Formula, Symmetry, Case, Method, Theoretical band-gap energy [eV], observed
La2NbVO8, I-4m2, -, OFR2, 3.51, -
Hf2ZnN, P63/mmc, at 1.5 GPa, PBEsol, 0.00, -
PdO2, P6_3mc, +1% biaxial strain in the (0001) plane, M06-SX, 3.01, -
β-HfMo2O8, -, +2% biaxial strain in the (001) plane, WC, 2.84, -
InB2N2P, I-4m2, -, PBE0, 1.72, -
Al2Te3, Cm, -, r2SCAN, 1.42, Al2Te3 (phase not stated): band gap = 2.4 eV
Mg3Cd2ZnO6, Amm2, -, r²SCAN+rVV10, 1.27, -
InGa3P2Sb2, P-4m2, -3% biaxial strain in the (001) plane, HSE06, 0.79, -
Zn3In, P6_3/mmc, -, LDA, 0.00, -
Cd2HgZn3S6, P3m1, -, LDA, 0.60, -
MoAl2, P4/mmm, -, MS-B86bl, 0.00, "MoAl2 (phase not stated): band gap = 0 eV (metallic, no gap)"
HfRuN2, Pmma, -, PBEsol, 0.00, -
WP2, C2/m, -, SCAN, 0.00, "WP2 (Cmc21): band gap = 0 eV (a metal, no gap)"
InAl3P2As2, R3m, "+2% biaxial strain in the (0001) plane, other dimensions held", HSE06, 2.12, -
CaLaPdZn2, Imm2, -, MGGAC, 0.00, -
Y2ZnIn, Fm-3m, +1.5% biaxial strain in the (110) plane, r²SCAN+SOC, 0.00, -